Simulation summary

Crystal; Symmetry; System; Functional; Remark; Result; observed
NbVC2; P4/mmm; 1:1 superlattice; SevenNet-l3i5 (machine-learned potential); -; E_f -0.4 eV per atom; -
VFeNi2; P4/mmm; -; rMS-RPBEl; doubtful: it includes the strain energy of another functional's geometry; E_f -0.2 eV per atom; -
Ba2Ir3Pt; R-3m; -; r2SCAN; -; "D(E) averaged from about 0.4 eV below to about 0.4 eV above EF 0.764 states/eV per atom; G_Hill 44.64 GPa; E_Hill 120.8 GPa; C11 194.9 GPa; C12 133.1 GPa; C13 93.88 GPa"; -
Sr3Ca3Sn2O; P3m1; 1:1 superlattice; WC; doubtful: the average over energy may be far from the value at the Fermi level itself, and can even change the other way; D(E) averaged from about 0.4 eV below to about 0.4 eV above EF 0.311 states/eV per atom; -
Al2SbAs; Cmmm; 1 + 1 superlattice; PBEsol+D3(BJ); -; mean atomic volume 26 A^3/atom; -
LaRhIn2; Cmcm; -; PET-OMat-S (machine-learned potential); -; mean atomic volume 24 A^3/atom; volume 22.85 Å³/atom (diffraction)
Ta2WFe; P4/mmm; -; PBEsol; -; K0 247 GPa; -
ZrNbC; P-3m1; 2:2 superlattice; PET-OMat-S (machine-learned potential); -; "C44 31.44 GPa; Poisson's ratio (Voigt–Reuss–Hill average) 0.348; speed of sound (longitudinal, polycrystalline) 5.873 km s⁻¹; polycrystalline shear wave velocity 2.836 km s⁻¹; θD from elastic constants 379.5 K"; -
ordered KIn0.5Ga0.5S2; P1; 2:2 superlattice; PET-OMat-S (machine-learned potential); -; mean atomic volume 34 A^3/atom; -
Cs2AuCuTe2; C2/m; -; SOGGA; doubtful; directionally averaged hole effective mass (harmonic mean) 0.467 mₑ; -
BaSrO8; P2/m; 1 + 1 superlattice; SCAN+rVV10; doubtful: it includes the strain energy of another functional's geometry; E_f -1.1 eV per atom; -
LaAmI6; P-6; 1:1 superlattice; r2SCAN; -; highest spin moment of any atom 6.295 Bohr magnetons; -
ordered Ba0.5Ca0.5HgGe; P-6m2; 2:2 superlattice; PBEsol; -; E_f -0.5 eV per atom; -
ordered InBr0.5Cl0.5; Pmmn; 2:2 superlattice; r2SCAN; doubtful; directionally averaged hole effective mass (harmonic mean) 0.274 mₑ; -
AgAu; Pm-3m; 1:1 superlattice; HSE06; -; calculated bandgap 0.0 eV; -
LaYZn2As2O2; P4mm; 1:1 superlattice; r2SCAN; -; effective mass of electrons 0.25 mₑ; -